Calculated properties

Crystal, Symmetry, Case, experimental value, Method, Remark, Mean atomic volume [Å^3/atom]
Sc2In3YN6, C2/m, -, -, PBEsol, -, 12.4
Mg2RuGa3, R-3m, -, -, PET-OMat-S (machine-learned potential), -, 17.0
Ca2WO5, "C2/c, no. 15", -, -, HSE06, -, 13.2
LiRh2Ga, Fm-3m, -, -, HSE06, -, 12.7
Ba3Y, P4/mmm, -, -, LDA, -, 45.7
WSi2, Fddd, -, WSi2 (I4/mmm): volume 13.48 Å³/atom (diffraction), TM, -, 13.3
GeSnS2, "Amm2, no. 38", -, -, r2SCAN+rVV10, -, 21.9
LaPtGe2Si, I4mm, -, -, MACE-MPA-0 (machine-learned potential), -, 19.9
Ga4Al3N5As2, "Cm, no. 8", -, -, r2SCAN, -, 13.6
RuPdSi, "F-43m, no. 216", -, -, LDA, -, 14.4
MoCo2Au2, "P-3m1, no. 164", -, -, r2SCAN, -, 14.9
Mg2ZrRh4In, "P4/mmm, no. 123", -, -, rVV10, -, 16.5
Nb8AsP7, "Cmm2, no. 35", -, -, SevenNet-0 (machine-learned potential), -, 16.5
Zr4PtGa, "I422, no. 97", -, -, PBEsol, -, 19.7
CoNi4, "Immm, no. 71", -, -, HSE06, -, 11.4
In2Te, R-3m, at 6 GPa, -, MACE-MPA-0 (machine-learned potential), -, 27.4
BaCu2, "P6/mmm, no. 191", -, -, HSE06, -, 25.8
Ta2W4Mo, R-3m, -, -, HSE06, -, 16.3
Pt2Se2ClF3, "P1, no. 1", -, -, r2SCAN+rVV10, -, 18.3
GeSe, "Pmmn, no. 59", -, GeSe (Pnma): volume 22.57 Å³/atom (diffraction), LDA, doubtful, 21.9
wurtzite ZnO, P63mc, +0.5% uniaxial strain along [1-100], "unstrained ZnO (P63mc): volume 11.90 Å³/atom (293 K, diffraction)", HISS, -, 11.7
Ag2HgSnS4, "I-42m, no. 121", +1% uniaxial strain parallel to [001], -, PBEsol, -, 23.9
KCuGaBO4, "I-4, no. 82", -, -, HSE06, -, 10.9
LiIrO2, "P-3m1, no. 164", -, -, r2SCAN, -, 10.3
TiPtTe4, P-3m1, -, -, vdW-DF2, -, 31.1
InAl2PAs2, "I-4m2, no. 119", -1% uniaxial strain parallel to [110], -, LDA, -, 23.0
CuAl5, "Pmmm, no. 47", -, -, MACE-MPA-0 (machine-learned potential), -, 15.5
InGa3AsSb3, "Cm, no. 8", at a pressure of 1.5 GPa, -, HISS+SOC, -, 22.5
Mn, "Pm-3n, no. 223", -, "Mn (I-43m): volume 12.21 Å³/atom (298 K, diffraction)", PBEsol, -, 10.4
IrB2, Pmmn, -, -, PBEsol, -, 9.4
Y2RhNi, "P4/mmm, no. 123", -, -, PET-OMat-S (machine-learned potential), -, 19.8
Na3HgF6, "R3, no. 146", at a pressure of 8 GPa, -, HSE12s, -, 12.5